1. Gd(NO3)(OH)2 (P21), on the r2SCAN+rVV10 structure: PBE0 computed minimum direct band gap 6.38 eV
2. CaAl₂Si₂O₇(OH)₂·H₂O (Cmcm, orthorhombic): DFT-PBE computed minimum direct band gap 5.13 eV
3. Al₂SiO₄(OH)₂ (Pnma, orthorhombic): optB88-vdW computed minimum direct band gap 5.41 eV
4. Mg₁₀Si₃O₁₄(OH)₄ (Pnn2, orthorhombic): rVV10 computed minimum direct band gap 4.86 eV
5. KGaSnSe4 (I222), on the r2SCAN+rVV10 structure: r²SCAN0 computed minimum direct band gap 3.54 eV [experimental value: KGaSnSe4 (γ, cubic, Pa-3): band gap 2.1 eV]
6. BeSO4 (I-4): PBE0 computed minimum direct band gap 9.99 eV
7. monoclinic LaPO₄: vdW-DF-cx computed minimum direct band gap 4.77 eV [experimental value: band gap 8.7 eV]
8. Tl2Cu2SnS4 (Ibam): r²SCANh computed minimum direct band gap 1.53 eV
9. CsYCdSe3 (Cmcm), on the r2SCAN+rVV10 structure: r²SCAN0 computed minimum direct band gap 4.13 eV [experimental value: optical gap 2.54 eV (for light along the 11.1 Å axis, at an unstated temperature, by optical absorption, on a single crystal)]
10. Tl₂CdSnSe₄ (I4̄2m, tetragonal), geometry: r2SCAN-rVV10: G₀W₀@PBE computed minimum direct band gap 1.37 eV [experimental value: band gap 1.39 eV (optical)]
11. NaLuS₂ (R3̄m, rhombohedral), r2SCAN-optimized structure: G₀W₀@HSE06 computed minimum direct band gap 5.24 eV
12. Ruddlesden–Popper Sr3Ti2O7 (I4/mmm), on the r2SCAN structure: PBE0 computed minimum direct band gap 4.46 eV
13. Ba5Nb4O15 (P-3m1), on the r2SCAN structure: TASK computed minimum direct band gap 3.72 eV [experimental value: smallest direct gap 3.9 eV (powder, diffuse reflectance)]
14. Ba₂BiFeS₅ (Pnma, orthorhombic): LAK computed minimum direct band gap 1.74 eV [experimental value: band gap 1.28 eV (orthorhombic Pnma, powder, UV-vis-NIR absorption)]
15. cotunnite-type PbBr2 (Pnma), on the r2SCAN+rVV10 structure: HLE17 computed minimum direct band gap 4.04 eV [experimental value: optical gap 3.93 eV (8 K, two-photon excitation spectroscopy)]
16. Ga₄SnSe₇ (Pc, monoclinic), geometry: r2SCAN-rVV10: CAM-B3LYP computed minimum direct band gap 5.26 eV [experimental value: band gap 2.55 eV]